compound  symmetry  theory  volume per atom [Å3/atom]  observed
Ti3RhCo8  P2/m  DFT-PBEsol  11.3  -
HfIr2In  I4/mmm  DFT-PBEsol  16.6  -
Pt2Co5Al7  P2/m  DFT-PBEsol  12.2  -
IrAsSe  P213  DFT-HSE06  17.5  -
K2CuVS4  Fddd  DFT-PBEsol  23.8  -
SrZnSb2  Pnma  DFT-PBEsol  26.8  volume 28.08 Å³/atom (diffraction)
RbKCd2As2  P-3m1  DFT-PBEsol  30.3  -
ZrMoSi  Fmmm  DFT-PBEsol  16.8  -
NbW2  P-3m1  DFT-r2SCAN  16.5  -
MnFe3Co  Cmmm  MEAM (force field)  11.8  -
Cu2ZnGa2Se4S  Cm  DFT-PBEsol  21.0  -
Ag2PbTe3  Cm  DFT-PBEsol  33.4  -